Calculations on Na2CdSnTe4 in I-4, No. 82 with DFT (PBEsol) yield an average electron effective mass of 0.21 m_e.

With M06-2X, we obtain for Al2AsSb in P3m1 a calculated Eg^dir of 2.963 eV.

With r2SCAN meta-GGA, we obtain for ordered Sn0.2Si0.4Ge0.4 in Cm, No. 8 (pressure: 0.5 GPa) a calculated VBM–CBM gap of 0.5 eV.

With r2SCAN+D3(BJ), we obtain for magnesium orthogermanate (Mg2GeO4) in Imma, No. 74 (remark: without LO-TO splitting) a highest Γ-point phonon frequency of 809 cm-1. In the lab, Mg2GeO4 (Fd-3m) shows a highest zone-centre phonon of 777 cm⁻¹ (powder, Raman).

Calculations on HfTa2Ru3 in P4/mmm, No. 123 with DFT (PBEsol) yield an out-of-plane (c-axis) ρλ product of 15.19 10⁻¹⁶ Ω m².

Calculations on Hf2Rh in P-3m1, No. 164 with DFT (PBEsol) yield an average DOS within approximately ±0.2 eV of the Fermi level of 1.364 states/eV per atom, a G_Hill of 34.61 GPa, a Hill-averaged Young's modulus of 96.60 GPa, a single-crystal elastic constant C11 of 198.7 GPa, a single-crystal elastic constant C12 of 143.9 GPa and a single-crystal elastic constant C13 of 125.9 GPa.

Calculations on ZnGaAsS in R3m, No. 160 with DFT-LDA yield a mean atomic volume of 21 A^3/atom.

With optB88-vdW, we obtain for Ga2O3 in Ia-3 (at 3 GPa) a calculated VBM–CBM gap of 2.7 eV. In experiments on Ga2O3 (C2/m) at ambient pressure, the band gap is 4.9 eV (direct).

With r2SCAN meta-GGA, we obtain for ordered Sn0.375Si0.125Ge0.5 in Cm, No. 8 (-1.5% [001] uniaxial strain) an average DOS within approximately ±0.2 eV of the Fermi level of 0.069 states/eV per atom, a ΔE vs. the undeformed cell of 1.659 meV per atom and a uniaxial stress (+ tensile, − compressive) of -1.296 GPa.

Calculations on hexagonal LiO in P63/mmc (+1.6% biaxial strain in the (0001) plane) with r2SCAN meta-GGA yield a mean atomic volume of 8 A^3/atom. In experiments on unstrained LiO (P63/mmc), the volume is 8.47 Å³/atom (diffraction).

Calculations on CuCdInS3 in Cm, No. 8 with SevenNet-l3i5 (machine-learned potential) yield a frequency of the lowest Γ-point optical mode (negative values denote imaginary frequencies) of 53.54 cm-1.

Calculations on LaGaSe2 in P21, No. 4 (pressure: 4 GPa) with DFT (PBEsol) (remark: doubtful: the cells may differ in a second way, such as a distortion that only some of them made, so their differences needn't come from the stated change) yield a frequency of the lowest Γ-point optical mode (negative values denote imaginary frequencies) of 20.60 cm-1.

With DFT (PBEsol), we obtain for MgNiP in P-6m2, No. 187 a mean atomic volume of 15 A^3/atom.

With DFT (PBEsol), we obtain for wurtzite boron phosphide (+3% [11-20] uniaxial strain) a ΔE vs. the undeformed cell of 12.18 meV per atom and a uniaxial stress (+ tensile, − compressive) of 11.13 GPa.

Calculations on Li2Hg2TeSe in C2/m, No. 12 with HSE06 hybrid DFT yield an aggregate shear-wave velocity VS of 1.186 km/s and a θD from the mean sound velocity of 131.1 K.

Calculations on ordered Si0.5Ge0.25Sn0.25 in Cm, No. 8 with GFN1-xTB (tight binding) (remark: without LO-TO splitting) yield a highest Γ-point phonon frequency of 467 cm-1.